Simulation summary

* WMoSe4 in Pmmn, #59, nanosheet, 2 layers: PBE+D3(BJ) hole effective mass m_h* harmonically averaged over directions 1.260 m₀
* YNbO4 in P2/c, #13: PBEsol hole effective mass m_h* harmonically averaged over directions 1.718 m₀
* ScSiGeNbO8 in I-4m2, #119: PBEsol hole effective mass m_h* harmonically averaged over directions 3.212 m₀, Hill-averaged shear modulus G_H 93.61 GPa, VRH Young's modulus 245.1 GPa, single-crystal elastic constant C11 369.3 GPa, single-crystal elastic constant C12 88.13 GPa, single-crystal elastic constant C13 148.1 GPa
* Zn6Te2S3Se in Pmm2, #25: PBEsol hole effective mass m_h* harmonically averaged over directions 0.250 m₀, ΔE_mix vs. P-4m2 Zn6S5Se and P-4m2 Zn6Te5Se 39.88 meV/atom
* Cd2AlGa3S8 in C2, #5: r²SCAN (remark: doubtful) hole effective mass m_h* harmonically averaged over directions 0.586 m₀
* YIn2N3 in Cmcm, #63: r²SCAN hole effective mass m_h* harmonically averaged over directions 0.666 m₀
* CdGa2S4 in C2, #5: PBE hole effective mass m_h* harmonically averaged over directions 0.513 m₀; vs expt.: CdGa2S4 (I-4): hole mass = 0.59 m_e (single crystal, 10 K, analysis of measured exciton spectra)
* CsRbH4P2O8 in Pm, #6: revPBE (remark: doubtful) hole effective mass m_h* harmonically averaged over directions 5.334 m₀
* Sn2GeSi2CN8 in Pm, #6: PBE (remark: doubtful) hole effective mass m_h* harmonically averaged over directions 1.794 m₀
* GaAlP2 in P3m1, #156: TPSS hole effective mass m_h* harmonically averaged over directions 0.334 m₀
* SnSSe in Cm, #8, nanosheet, 1 layer: PBE+rVV10L hole effective mass m_h* harmonically averaged over directions 0.423 m₀
* Y2Sc4AlGaN8 in P1: SCAN hole effective mass m_h* harmonically averaged over directions 0.530 m₀
* Ga4Al4N2As5P in Cm: PBE (remark: doubtful) hole effective mass m_h* harmonically averaged over directions 0.465 m₀
* Sn2ZrTiO6 in R3m, #160: revPBE+U hole effective mass m_h* harmonically averaged over directions 0.848 m₀, Hill-averaged shear modulus G_H 26.84 GPa, VRH Young's modulus 73.39 GPa, single-crystal elastic constant C11 197.3 GPa, single-crystal elastic constant C12 91.12 GPa, single-crystal elastic constant C13 39.71 GPa
* GaBAl2N4 in Pm, #6: PW91 hole effective mass m_h* harmonically averaged over directions 0.691 m₀
* ReVS3Te in Pmn21, sheet, 1 layer: PBE+D3(BJ) hole effective mass m_h* harmonically averaged over directions 2.294 m₀
* Y2Sc6AlInN10 in Pm, #6: LDA (remark: doubtful: the gap is so narrow that the bands may be inverted) hole effective mass m_h* harmonically averaged over directions 0.728 m₀
* Mg3ZnSi4N8 in P1, #1: PBE hole effective mass m_h* harmonically averaged over directions 1.221 m₀, ΔE_mix vs. Pna21 ZnSiN2 and Pna21 MgSiN2 -2.078 meV/atom
* GeP in C2/m, #12: PBE+D3(BJ) hole effective mass m_h* harmonically averaged over directions 0.173 m₀
* Sb2SSeTe in R3m, #160: PBE+D3(BJ) hole effective mass m_h* harmonically averaged over directions 0.192 m₀
* SnGe4Te5 in Cm, #8: PBE (remark: doubtful: the gap is so narrow that the bands may be inverted) hole effective mass m_h* harmonically averaged over directions 0.066 m₀
* Hf2Sn2S3Se5 in Cm, #8: rev-vdW-DF2 hole effective mass m_h* harmonically averaged over directions 0.517 m₀
* Ge3SnSi2N8 in Pm, #6: PBEsol+D3 (remark: doubtful) hole effective mass m_h* harmonically averaged over directions 8.751 m₀
* CaCd2C3N6 in C2/m, #12: rev-vdW-DF2 hole effective mass m_h* harmonically averaged over directions 1.343 m₀, ΔE_mix vs. R-3m CaCN2 and R-3m CdCN2 0.793 meV/atom